Simulation summary

r²SCAN+U run on Gd5Mo2O12 (space group P1) finished: volume = 13.8 Å³ per atom
r2SCAN run on K2BeO2 (space group P2_1/c) finished: volume = 15.9 Å³ per atom
r2SCAN run on BaSr4Au2O8 (space group I4/mmm) finished: volume = 15.6 Å³ per atom
r2SCAN run on Ba2La2Cu2Ti2O11 (space group P4/mmm) finished: volume = 12.9 Å³ per atom
r2SCAN run on LaRhTeO6 (space group P-31c) finished: volume = 13.7 Å³ per atom
r²SCAN+rVV10 run on YbI2 (space group P-3m1) finished: volume = 39.1 Å³ per atom
r2SCAN run on RbZnP3O9 (space group R32) finished: volume = 16.0 Å³ per atom
r²SCAN+U run on BaMo2O2(P2O7)2 (space group P21/c) finished: volume = 13.3 Å³ per atom [observed: volume 13.17 Å³/atom (diffraction)]
r2SCAN run on KLiO (space group Cmce) finished: volume = 14.5 Å³ per atom
r2SCAN run on ThOSe (space group P4/nmm) finished: volume = 19.2 Å³ per atom [observed: volume 18.88 Å³/atom (100 K, diffraction)]
r2SCAN run on La2O2(O2) (space group C2/m) finished: volume = 15.2 Å³ per atom
r2SCAN run on Ca6ZrS8 (space group Fm-3m) finished: volume = 24.1 Å³ per atom
r²SCAN+U run on CrTi2F9 (space group C2) finished: volume = 14.8 Å³ per atom
r2SCAN run on Zr3SnO8 (space group I-42m) finished: volume = 11.4 Å³ per atom
r2SCAN run on HfNF (space group P2_1/c) finished: volume = 12.4 Å³ per atom
r2SCAN run on ordered GaAs0.75P0.25 (space group P-43m) finished: volume = 22.1 Å³ per atom
r2SCAN run on Ag2GeS3 (space group Imm2) finished: volume = 22.2 Å³ per atom [observed: Ag2GeS3 (Cmc21): volume 22.06 Å³/atom (diffraction)]
r2SCAN run on pyrochlore AgSbO3 finished: volume = 13.6 Å³ per atom [observed: volume 13.44 Å³/atom (298 K, diffraction)]
r²SCAN+rVV10 run on Ag2CdSiSe4 (space group I-42m) finished: volume = 25.3 Å³ per atom
r2SCAN run on YPd2B2C (space group I4/mmm) finished: volume = 12.7 Å³ per atom
r²SCAN+U run on O′3-type Na3Co2SbO6 finished: volume = 11.1 Å³ per atom
r2SCAN run on Ta2Si (space group I4/mcm) finished: volume = 16.0 Å³ per atom
r2SCAN run on Cs2Na2IrO4 (space group C2/m) finished: volume = 18.3 Å³ per atom
r2SCAN run on TiSi2O6 (space group C2/c) finished: volume = 11.6 Å³ per atom